rocksaline WMgN$_{2}$ by MN12-L → electron band mass 0.48 m₀
RuNbGe in P$\bar{6}$m2, #187 by HSE06 hybrid DFT → elastic constant C$_{13}$ 96.37 GPa, elastic constant C$_{33}$ 419.9 GPa, elastic constant C$_{44}$ 72.07 GPa, ν$_{H}$ 0.317, longitudinal sound velocity v$_{l}$ (polycrystalline) 6.133 km s⁻¹, polycrystalline transverse sound velocity 3.177 km s⁻¹
W$_{3}$TaSSe$_{7}$ in Cm, #8 by r²SCAN+D3(BJ) → volume per atom 20.6 Å3/atom
Mo15Sn2Se19 in R-3c by r2SCAN meta-GGA → volume per atom 22.4 Å3/atom
ZnHg$_{2}$Te$_{3}$ in I4/mmm, #139 by DFT-LDA → near-Fermi-level density of states (DOS, window half-width ≈ 0.2 eV) 0.513 states/eV per atom
Co3Pt3Cu in Cm, +4.5% shear strain between [001] and [010] by PET-OMat-S (machine-learned potential) → E(ε) − E(0) 9.028 meV/atom, shearing stress 4.807 GPa
Cu2ZnSnS4 in I-4, -3.6% uniaxial strain along [110] by MACE-MPA-0+D3(BJ) (machine-learned potential) → volume per atom 19.3 Å3/atom [experiment: unstrained Cu2ZnSnS4 (I-4): volume 20.02 Å³/atom (293 K, diffraction)]
ordered AgInS$_{1.5}$Te$_{0.25}$Se$_{0.25}$ in P1, #1, in the Ag$_{4}$Tl$_{4}$S$_{6}$TeSe lattice by r2SCAN meta-GGA → calculated E$_{g}$ 0.63 eV
Mg2Sc2Ti in I4/mmm, +1.5% shear strain between [001] and [110] by r2SCAN meta-GGA → near-Fermi-level density of states (DOS, window half-width ≈ 0.2 eV) 0.712 states/eV per atom, E(ε) − E(0) 1.027 meV/atom, shearing stress 0.986 GPa
C$_{12}$H$_{10}$CuN$_{12}$ in P$\bar{1}$, #2 by PET-OMat-S+D3(BJ) (machine-learned potential) → volume per atom 10.9 Å3/atom [experiment: volume 10.92 Å³/atom (293 K, diffraction)]
Sn$_{3}$Y$_{2}$Si$_{2}$ in C2/m, #12 by r²SCAN+rVV10 → volume per atom 23.1 Å3/atom
FeCs$_{2}$Se$_{2}$ in Ibam, #72 by r²SCAN+rVV10 → electron band mass 1.27 m₀
Ga$_{6}$P$_{2}$AsSb$_{3}$ in P3m1, #156 by vdW-DF-C09 → calculated E$_{g}$ 0.00 eV
ordered Sc$_{4}$Al$_{0.5}$In$_{0.5}$BiN$_{2}$ in Imm2, #44, (001) plane strained biaxially by +1% by r2SCAN meta-GGA → volume per atom 17.4 Å3/atom
Ba2WO5 in Pnma, +1.5% shear strain between [001] and [100] by r2SCAN meta-GGA (remark: doubtful) → harmonic mean of the directional hole effective masses 5.424 m₀
In$_{2}$MgSiN$_{4}$ in I$\bar{4}$2m, #121 by GGA-PBEsol → calculated smallest valence-to-conduction band gap at the same k-point 1.435 eV